First-principles data

When strontium zinc oxide in Cmcm is calculated with rigid-ion Morse (force field), the mean atomic volume is 13.9 Å³ per atom. Measurements on SrZnO2 (Pnma) find a volume of 13.90 Å³/atom (diffraction).
When CsCl-type PdIn is calculated with r2SCAN, the theoretical Eg is 0.00 eV. Experimentally, PdIn (Pm-3m) has a band gap of 0 eV (B2, a metal, no gap).
When sulfur in Cmme (pressurized to 4 GPa) is calculated with TM, the theoretical Eg is 0.84 eV. When S (orthorhombic, Fddd) at ambient pressure is measured, the band gap is 2.6 eV.
We ran LDA on Mg2GeZn2O5 in R3m and found that its formation energy from the elements is -2.00 eV per atom.